First-principles data

TaWMo2C4 (space group #156) (+2% biaxial strain in the (0001) plane) was studied in DFT-LDA, where its V/N equals 11 Å³/atom.
Mo4Ru6CoNi (space group #8) (-1.5% uniaxial strain along [001]) was studied in DFT (PBEsol), where its V/N equals 13 Å³/atom.
Hf3TaSiGe (space group Ama2) was studied in PET-OMat-S (machine-learned potential), where its V/N equals 18 Å³/atom.
Experiment gives unstrained InAs (F-43m) a volume of 27.79 Å³/atom (diffraction). wurtzite indium arsenide (space group #186) (+3% uniaxial strain along [0001]) was studied in DFT-LDA, where its V/N equals 28 Å³/atom.